Simulation summary

formula & space group & case & theory & remark & result & expt. \\
\hline
RbAlSi & P6$_3$/mmc, #194 & - & PET-OMAD-S (machine-learned potential) & - & G$_H$ 24.67 GPa; Hill Young's modulus E$_H$ 58.51 GPa; elastic stiffness c11 100.3 GPa; elastic stiffness c12 28.13 GPa; elastic stiffness c13 6.04 GPa; elastic stiffness c33 37.97 GPa & - \\
ordered Hg$_{0.25}$Mg$_{0.75}$O & P-4m2, #115 & - & HSEsol+SOC & - & calculated bandgap 2.0 eV & - \\
Fe$_2$Ga$_3$ & P-3m1, #164 & - & PET-OMat-S (machine-learned potential) & - & elastic stiffness c44 39.99 GPa; Poisson's ratio ν$_H$ in the Hill approximation 0.312; longitudinal acoustic velocity (polycrystalline average) 4.729 km/s; transverse elastic wave velocity in the polycrystal 2.472 km/s; θ$_D$^el 334.9 K & - \\
ordered AlP$_{0.25}$As$_{0.75}$ & P-4m2, #115 & - & PBEsol+D3(BJ) & - & E$_{form}$ -0.4 eV atom⁻¹ & - \\
In2PSb & C2/m & - & HISS+SOC & - & calculated bandgap 0.0 eV & - \\
Lu3C & Immm & - & HSE06 & - & density of states within about 0.2 eV of the Fermi energy 0.913 states/eV per atom; Fermi velocity averaged over the Fermi surface 2.239 10⁵ m/s & - \\
Ti$_2$PtCuAl$_4$ & Amm2, #38 & - & LDA & - & density of states within about 0.2 eV of the Fermi energy 0.775 states/eV per atom & - \\
Mo$_3$Rh$_2$Pt & P-6m2, #187 & lattice fixed to that of Mo$_3$Rh$_2$Ni & PBEsol+SOC & - & density of states within about 0.2 eV of the Fermi energy 0.808 states/eV per atom & - \\
magnesium metagermanate & P2$_1$/m, #11 & +1.2% biaxial strain parallel to (001) & r2SCAN+D3(BJ) & - & volume per atom 12 Å^3/atom & unstrained MgGeO3 (C2/c): volume 10.88 Å³/atom (293 K, diffraction) \\
ordered Ba$_{0.5}$Sr$_{0.5}$PbO$_3$ & Imm2, #44 & - & PBEsol & doubtful & hole conductivity effective mass (directional harmonic mean) 0.886 m₀ & - \\
HfTiVSi6 & Cm & - & PBEsol & without LO-TO splitting & top zone-centre optical mode 366 cm-1 & - \\
B$_5$Bi$_2$As$_2$Sb & R3m, #160 & - & PBEsol & without LO-TO splitting & top zone-centre optical mode 666 cm-1 & - \\
KLiTe & Pnma, #62 & - & r2SCAN & - & total (electronic + ionic) dielectric constant 9 & - \\
ordered In$_{0.5}$Al$_{0.25}$Ga$_{0.25}$S & I-42m, #121 & lattice fixed to that of In$_2$AlGaSe$_4$ & r2SCAN & - & avg. NN distance r$_{NN}$ 2.473 Å; ⟨d⟩ from the S site to its 2 NNs 2.295 Å & - \\
MgCu2SiSTe3 & Cm & - & LDA & doubtful & conduction-band effective mass 0.16 m₀ & - \\
LuWN$_3$ & P2$_1$/m, #11 & - & PBEsol & - & calculated bandgap 1.2 eV & - \\
Au$_2$SnSb & R-3m, #166 & -0.75% biaxial strain parallel to (11-20) & HSE06 & - & density of states within about 0.2 eV of the Fermi energy 0.395 states/eV per atom; Fermi velocity averaged over the Fermi surface 11.14 10⁵ m/s & - \\
Nb2TaRh & P4/mmm & - & MS1 & - & E$_{form}$ -0.2 eV atom⁻¹ & - \\
LuNaSSe & R-3m, #166 & - & r2SCAN & - & E$_{form}$ -1.8 eV atom⁻¹ & - \\
ZrVC & Cmmm, #65 & lattice fixed to that of TiVC & PBEsol & - & density of states within about 0.2 eV of the Fermi energy 0.535 states/eV per atom; isotropically averaged Drude plasma energy 4.179 eV; product of resistivity and electron mean free path, averaged over directions 11.50 10⁻¹⁶ Ω m² & - \\
Fe$_2$ZnGaAl$_2$ & Amm2, #38 & - & PBEsol & - & D$_{calc}$ 6.680 g/cm³; avg. NN distance r$_{NN}$ 2.440 Å; mean bond length at the Ga site for 14-fold coordination 2.722 Å; mean bond length at the Zn site for 14-fold coordination 2.712 Å & - \\
LaAuO & P4/nmm, #129 & - & PBEsol & without LO-TO splitting & top zone-centre optical mode 448 cm-1 & - \\
Sn$_3$PO$_4$F$_3$ & R3, #146 & - & LDA & - & volume per atom 15 Å^3/atom & volume 17.34 Å³/atom (diffraction) \\
SrOBr & C2/m, #12 & - & rVV10 & - & volume per atom 25 Å^3/atom & - \\